Calculated properties

Fe5Ni4 in I4/mmm by DFT-r2SCAN => volume 11 Å³/atom
Ba3PbCl4F4 in P4mm by rev-vdW-DF2 => volume 22 Å³/atom
Ag2HgSiTe4 in I-42m by r2SCAN+rVV10 => volume 31 Å³/atom
Zr4NiSb in P4/mcc, NM calculation by DFT-r2SCAN => volume 21 Å³/atom
HfZrN in Pmn2_1 by DFT-r2SCAN => volume 16 Å³/atom
Cs12K3Au4 in Im-3m by DFT-r2SCAN => volume 81 Å³/atom
ZnInAlSe4 in I-4 by DFT-r2SCAN => volume 26 Å³/atom
MgTa2O6 in Pc by r2SCAN+U => volume 12 Å³/atom; vs observed: MgTa2O6 (P42/mnm): volume 11.38 Å³/atom (diffraction)
Y4AgIn3 in Im-3m by DFT-r2SCAN => volume 26 Å³/atom
Zn2SeS in P-4m2 by DFT-HSE06 => volume 22 Å³/atom
YSbSe3 in P2_1/m by r2SCAN+rVV10 => volume 28 Å³/atom
CaCu6Ge2 in P4/mmm by DFT-r2SCAN => volume 15 Å³/atom
NdGaSb2 in I-42d by r2SCAN+rVV10 => volume 26 Å³/atom
Ba3ZnO4 in Pnma by DFT-r2SCAN => volume 19 Å³/atom
MgAuF5 in P-1 by DFT-r2SCAN => volume 14 Å³/atom
Mn5O8 in C2/m by r2SCAN+rVV10 => volume 10 Å³/atom; vs observed: volume 10.42 Å³/atom (diffraction)
OsSi2 in Cmce by DFT-r2SCAN => volume 14 Å³/atom
Cu2CoTeO6 in I2_12_12_1 by r2SCAN+U => volume 11 Å³/atom
MgCuSn in F-43m by DFT-PBEsol => volume 19 Å³/atom; vs observed: volume 20.09 Å³/atom (diffraction)
Sr3Al2O6 in P2_1 by DFT-HSE06 => volume 16 Å³/atom
HfSBr in R3m by DFT (LDA) => volume 22 Å³/atom
Zr5AlSn2 in I4/mcm by DFT-r2SCAN => volume 22 Å³/atom
MgCdZn2Se4 in I-42m by DFT-r2SCAN => volume 25 Å³/atom
BaRh2Si9 in C2/c by DFT-HSE06 => volume 17 Å³/atom
Sr2Sc2(B2O5)(BO3)2 in P-1 by DFT-r2SCAN => volume 12 Å³/atom; vs observed: volume 11.60 Å³/atom (diffraction)
YWN2 in Pnma by r2SCAN+rVV10 => volume 12 Å³/atom
Sc2Hf3N4 in P-3m1 by DFT-r2SCAN => volume 13 Å³/atom
Ba5CdZn2 in I4/mcm by r2SCAN+rVV10 => volume 42 Å³/atom
Mo3B4 in Immm by DFT-r2SCAN => volume 10 Å³/atom
Co2Al3 in I4/mmm by DFT-r2SCAN => volume 12 Å³/atom
Y3Ru2Hg in P-3m1 by r2SCAN+rVV10 => volume 21 Å³/atom
NaLa(CO3)2 in Pmc21 by DFT-HSE06 => volume 12 Å³/atom